formula; symmetry; case; method; result; experimental value
GeS; Cmcm; on the lattice of SnS; HSE06@PBE; calculated minimum direct energy gap 1.841 eV; unstrained GeS (Pnma): smallest direct gap 1.6 eV (single crystal, room-temperature absorption)
Sn3Ge2Si; Cm; -; PET-MAD-S 1.6 (machine-learned potential); V/N 28.3 Å3/atom; -
GaAl2As3; I-4m2; +2% uniaxial strain along [001]; PBEsol; lowest zone-centre optic mode frequency (negative when imaginary) 77.69 cm⁻¹; -
Ge1 Hf1 Pt4; P-6m2, #187; -; PET-MAD-S 1.6 (machine-learned potential); V/N 16.3 Å3/atom; -